Computed values

At the DFT (PBEsol) level, ZrIrCo4 [#216] (+1% strain applied along the [001] axis) shows an energy relative to the unstrained structure of 0.843 meV/atom and a σ_uniaxial (tensile > 0) of 2.273 GPa. At the MACE-MPA-0 (machine-learned potential) level, Ca2LaNbO6 [C2/m] shows a Voigt–Reuss–Hill shear modulus of 46.56 GPa, a Young's modulus (Voigt–Reuss–Hill average) of 124.0 GPa, a polycrystalline Poisson's ratio ν (Hill average) of 0.332, a polycrystalline P-wave velocity of 6.335 km s⁻¹, a transverse wave speed cT in a polycrystalline solid of 3.179 km s⁻¹ and a Debye temperature from elastic constants of 433.3 K. At the DFT-LDA level, CClN [#160] shows a B0 of 15 GPa. According to r2SCAN0, Cu2HgHfS3Se [#8] has a computed band gap of 2.3 eV. Experimentally, unstrained BaTiO3 (P4mm) has a smallest direct gap of 3.05 eV (298 K, optical absorption). According to LDA+U, tetragonal barium titanate (sheared by +5.4% between the [100] and [001] axes) (remark: doubtful) has a computed direct band gap of 1.953 eV. According to r2SCAN meta-GGA, FePtBi6 [#12] has an average volume per atom of 28 Å^3/atom. At the MS-PBEl level, Ni6CoSi7 [#123] (remark: doubtful: it includes the strain energy of another functional's geometry) shows a formation energy of -0.3 eV per atom. At the DFT (PBEsol) level, Cs6BiSbS6 [#160] shows an elastic stiffness constant C33 of 35.11 GPa, an elastic stiffness constant C44 of 7.50 GPa, a median energy of optical transitions of 5.607 eV, a polycrystalline Poisson's ratio ν (Hill average) of 0.349, a polycrystalline P-wave velocity of 2.000 km s⁻¹ and a transverse wave speed cT in a polycrystalline solid of 0.962 km s⁻¹. According to MACE-MPA-0 (machine-learned potential), TiPdSi [#189] has a Voigt–Reuss–Hill shear modulus of 68.61 GPa, a Young's modulus (Voigt–Reuss–Hill average) of 178.8 GPa, a total-energy difference E − E_Pnma of 52.74 meV/atom, a polycrystalline Poisson's ratio ν (Hill average) of 0.303, a polycrystalline P-wave velocity of 5.977 km s⁻¹ and a transverse wave speed cT in a polycrystalline solid of 3.177 km s⁻¹. As measured, Ti (hcp, P63/mmc) has a bulk modulus of 107.3 GPa (single crystal, 298 K, adiabatic). At the EAM (force field) level, titanium (Ti) [#225] shows a B0 of 98 GPa. According to BEEF-vdW, CoCuIn [#107] (remark: without LO-TO splitting) has a maximum zone-center phonon frequency (no LO-TO splitting) of 195 1/cm. At the MACE-MPA-0 (machine-learned potential) level, NiAgCu3 [Cm] shows a Voigt–Reuss–Hill shear modulus of 38.03 GPa, a Young's modulus (Voigt–Reuss–Hill average) of 103.8 GPa, a polycrystalline Poisson's ratio ν (Hill average) of 0.364, a polycrystalline P-wave velocity of 4.419 km s⁻¹, a transverse wave speed cT in a polycrystalline solid of 2.041 km s⁻¹ and a Debye temperature from elastic constants of 291.2 K. According to r2SCAN meta-GGA, Co6Al [#148] (pressure: 3 GPa) has a lattice parameter a of 10.46 Å, a length of lattice vector c of 2.463 Å, a theoretical density of 8.126 g/cc, a mean nearest-neighbour distance of 2.411 Å, a shortest Co–neighbor distance in the first coordination shell of 2.403 Å and a longest Co bond length in the first coordination shell of 2.876 Å. At the PET-OMat-S (machine-learned potential) level, NbIr2Co [#63] shows a B0 of 268 GPa. According to r2SCAN+D3(BJ), ordered PtS0.6Se1.2Te0.2 [#156] has a formation energy of -0.4 eV per atom. At the optPBE-vdW level, Mo3TiS7Te [#6] shows a density of states N(E) averaged over approximately EF ± 0.4 eV of 0.409 states/eV per atom. At the rev-vdW-DF2+SOC level, a freestanding sheet of H2CoO2 (UUD spin structure) shows a density of states N(E) averaged over approximately EF ± 0.4 eV of 0.679 states/eV per atom, a maximum site-projected spin moment of 2.489 μB, a largest orbital moment magnitude on any atom of 0.356 μB and a ΔE with respect to the parallel-spin start of 38.68 meV per Co atom. According to MACE-MPA-0 (machine-learned potential), LaInH6 [#166] has a lowest ω_opt(Γ) (< 0 if imaginary) of 79.84 1/cm. When unstrained WSe2 (P63/mmc) is measured, the volume is 20.26 Å³/atom (diffraction). According to rev-vdW-DF2, tungsten diselenide (WSe2) [#187] ((0001) in-plane biaxial strain of +3%) has an average volume per atom of 22 Å^3/atom. Measurements on unstrained La2Sn2O7 (pyrochlore, Fd-3m) find a band gap of 4.5 eV. According to revTPSS, lanthanum stannate (La2Sn2O7) [#227] (-3% uniaxial deformation along [001], cell otherwise fixed) has a computed band gap of 3.0 eV. At the DFT (PBEsol) level, SrMg3PbN4 [#8] shows a Voigt–Reuss–Hill shear modulus of 32.20 GPa, a Young's modulus (Voigt–Reuss–Hill average) of 86.44 GPa, a polycrystalline Poisson's ratio ν (Hill average) of 0.342, a polycrystalline P-wave velocity of 5.002 km s⁻¹ and a transverse wave speed cT in a polycrystalline solid of 2.450 km s⁻¹. When unstrained MgSiO3 (enstatite, Pbca) is measured, the band gap is 8.8 eV (300 K, normal-incidence specular reflectance). At the HSE06 hybrid DFT level, magnesium metasilicate post-perovskite [#63] (+2.4% strain applied along the [100] axis) shows a computed band gap of 6.7 eV. At the optPBE-vdW level, C18H19I2FeN6O3S2 [#9] (remark: doubtful) shows an average volume per atom of 12 Å^3/atom. According to DFT-LDA, Sn2Sb2O7 [#12] has a density of states N(E) averaged over approximately EF ± 0.4 eV of 0.245 states/eV per atom. At the DFT (PBEsol) level, BaRhO6Cl [#149] (remark: doubtful: two programs disagree under PBEsol) shows a hole effective mass (harmonic mean over directions) of 1.973 m_e. According to DFT (PBEsol), MgLaAu2Zn2 [#12] (remark: doubtful: it relaxed to a cell whose proportions differ from the given one's by over 8%) has a computed band gap of 0.0 eV. According to HSE06 hybrid DFT, NaLi2MoO4 [#112] has a magnetic moment of 0.1 μB/atom. At the LAK level, In2B2Al3As7 [#160] ((0001) in-plane biaxial strain of -3%) shows an energy relative to the unstrained structure of 20.34 meV/atom and a mean in-plane stress σ∥ (positive = tensile) of -5.006 GPa. According to DFT (PBEsol), KBiSn2O6 [R3] (on the lattice of KBiTi2O6) has a median energy of optical transitions of 7.410 eV. According to r2SCAN meta-GGA, BaLi4Se3 [#63] has an average volume per atom of 22 Å^3/atom. At the DFT (PBEsol) level, Al4MnCu [#123] shows a density of states N(E) averaged over approximately EF ± 0.2 eV of 0.265 states/eV per atom. At the optB88-vdW level, Sr4CuAuSb2 [#123] shows a formation energy of -0.9 eV per atom.